{"formula": "monoclinic Tl2CeNdS4", "sg": "P2/m, no. 10", "xc": "r2SCAN+rVV10", "mean atomic volume [Å^3/atom]": 27.9}
{"formula": "K2CaHfSe4", "sg": "P2/m", "xc": "r2SCAN+rVV10", "mean atomic volume [Å^3/atom]": 27.3}
{"formula": "CuFeCrSe4", "sg": "P4122", "xc": "DFT-r2SCAN", "mean atomic volume [Å^3/atom]": 19.4}
{"formula": "bcc hafnium", "xc": "DFT-r2SCAN", "mean atomic volume [Å^3/atom]": 22.2, "experiment": "Hf (P63/mmc): volume 22.35 Å³/atom (diffraction)"}
{"formula": "monoclinic Fe2RhPt6", "sg": "C2/m, no. 12", "xc": "DFT-r2SCAN", "mean atomic volume [Å^3/atom]": 14.6}
{"formula": "orthorhombic Ti2VAl2", "sg": "Amm2, no. 38", "xc": "DFT-r2SCAN", "mean atomic volume [Å^3/atom]": 15.6}
{"formula": "orthorhombic CrFe14Ge", "sg": "Cmmm, no. 65", "xc": "DFT-r2SCAN", "mean atomic volume [Å^3/atom]": 11.9}
{"formula": "Sc2CoPd", "sg": "P4/mmm", "xc": "DFT-r2SCAN", "mean atomic volume [Å^3/atom]": 16.9}
{"formula": "triclinic KTcCl5", "sg": "P-1, no. 2", "xc": "r2SCAN+rVV10", "mean atomic volume [Å^3/atom]": 25.2}
{"formula": "CePu2O4", "sg": "Fd-3m", "xc": "r2SCAN+U", "mean atomic volume [Å^3/atom]": 18.0}
{"formula": "monoclinic Sr2ErNpN4", "sg": "P2/m, no. 10", "xc": "DFT-r2SCAN", "mean atomic volume [Å^3/atom]": 16.0}
{"formula": "LaScAu", "sg": "P4/nmm", "xc": "DFT-r2SCAN", "mean atomic volume [Å^3/atom]": 26.5}
{"formula": "tetragonal YAcCo4B4", "sg": "P4/mmm, no. 123", "xc": "DFT-r2SCAN", "mean atomic volume [Å^3/atom]": 12.9}
{"formula": "Ta4WMn5", "sg": "P4/mmm", "xc": "DFT-r2SCAN", "mean atomic volume [Å^3/atom]": 13.9}
{"formula": "tetragonal EuNiPH", "sg": "P4/nmm, no. 129", "xc": "DFT-r2SCAN", "mean atomic volume [Å^3/atom]": 14.8}
{"formula": "Sn4TeS3", "sg": "Pmn21", "xc": "r2SCAN+rVV10", "mean atomic volume [Å^3/atom]": 28.0}